Computed values

compound	space group	system	functional	remark	result	measured
AgGaP2S6	C2	sheet, 2 layers	DFT (LDA)	-	electron effective mass 0.33 m_e	-
V1 W1	#227	(001) slab, 12.2 Å thick	DFT (r2SCAN)	-	magnetic moment 0.32 μB/atom	-
wolframite-type magnesium molybdate	#13	-	DFT (LDA)	doubtful: it includes the strain energy of another functional's geometry	formation energy -2.68 eV/atom	MgMoO4 (C2/m): formation enthalpy = -1400 kJ/mol (298 K, Kubaschewski's thermochemical tables)
MoNiB2	P21/m	neutral Ni vacancy, 32-atom cell	DFT (r2SCAN)	-	mean outward shift of the defect site's first shell of neighbours -0.052 Å; largest shift of a host atom 0.170 Å	-
MgSc2Zr	P4/mmm	Hf substituting for Zr, 1 in 8	OFR2	-	density of states within about 0.4 eV of the Fermi level 1.075 states/eV per atom	-
Ge4 Si1 Sn7	#156	neutral silicon-on-germanium antisite defect (Si_Ge) (site 1 of 4), 36-site supercell, all Δμ = 0 relative to the elemental phases	SevenNet-0 (machine-learned potential)	-	formation energy 0.27 eV	-
beta-cadmium oxalate	-	-	hybrid DFT (HSE06)	-	lattice constant a 5.923 Å; lattice constant b 5.403 Å; lattice constant c 6.490 Å	-
ordered Sn0.5GeSi1.5N4	#44	substitutional oxygen impurity at the nitrogen site (O_N) (next to 2 Ge and 2 Si), on 1 of 16 sublattice sites	hybrid DFT (HSE06)	-	calculated widest gap near the Fermi level 3.344 eV; calculated gap between filled and empty levels 0.000 eV	-
dihafnium sulfide	#164	(11-20) slab, 10.3 Å thick	DFT (r2SCAN)	-	work function 3.32 eV	-
Pt2 Se3 Te3 Ti1	#156	substitutional iodine impurity at the tellurium site (I_Te) (site 1 of 3), on 1 of 12 sublattice sites	r2SCAN+D3(BJ)-ATM	doubtful: the cell isn't fully relaxed	density of states within about 0.4 eV of the Fermi level 0.397 states/eV per atom; spin polarisation near the Fermi level 32.09 %; net spin moment of the cell 1.379 μB; largest spin moment on one atom 0.443 μB	-
Al3 N4 Y1	#221	-	DFT (r2SCAN)	-	volume 10.3 Å³/atom	-
Al4PAsSb2	P3m1	-	hybrid DFT (HSE06)	-	formation energy -0.41 eV/atom	-
MoSi2-type Ti2Pd	#139	substitutional bismuth impurity at the titanium site (Bi_Ti), x_Bi = 25%	hybrid DFT (HSE06)	-	density of states within about 0.4 eV of the Fermi level 0.569 states/eV per atom	-
Al1 Cr4 Te8	#216	-	DFT-PBEsol	-	formation energy -0.16 eV/atom	-
Al3 Co2 Pt1 Zr3	#189	(10-10) slab, 12.0 Å thick	DFT (r2SCAN)	-	work function 3.82 eV	-
Co1 Ni1 Si3 Ta1	#160	(11-20) slab, 5.8 Å thick	MACE-MPA-0 (machine-learned potential)	-	surface energy 1.78 J/m2	-
Cu1 K1 S1	#62	substitutional lead impurity at the copper site (Pb_Cu), on 1 of 8 sublattice sites	DFT (LDA)	doubtful: it includes the strain energy of another functional's geometry	substitution energy 0.91 eV	-
Lu1 Pt1 Sn1	#157	-	optB88-vdW	-	density of states within about 0.4 eV of the Fermi level 0.374 states/eV per atom	-
Al2 C5 Si2 Zr2	#166	neutral silicon-on-zirconium antisite defect (Si_Zr), 33-atom supercell	optB88-vdW	-	density of states within about 0.4 eV of the Fermi level 0.155 states/eV per atom	-
Ba2 In4 Ir1 Pd1	#38	(010) slab, 4.5 Å thick	PET-OMat-S (machine-learned potential)	-	surface energy 0.65 J/m2	-
Au1 In2 Ni2	#127	-	PET-OMat-S (machine-learned potential)	-	formation energy -0.14 eV/atom	-
D03 triiron silicide	-	substitutional indium impurity at the silicon site (In_Si), x_In = 25%	DFT (r2SCAN)	-	density of states within about 0.4 eV of the Fermi level 0.719 states/eV per atom; spin polarisation near the Fermi level -49.51 %; net spin moment of the cell 28.16 μB; largest spin moment on one atom 2.721 μB	-
Al4 Ni1 Rh2 Ru1	#99	(110) slab, 8.4 Å thick	DFT-PBEsol	-	surface energy 2.17 J/m2	-
NpNi2Si2	I4/mmm	Pb substituting for Si, 1 in 16	DFT (LDA)	-	density of states within about 0.4 eV of the Fermi level 1.754 states/eV per atom; spin polarisation near the Fermi level -0.19 %; net spin moment of the cell 0.529 μB; largest spin moment on one atom 3.269 μB	-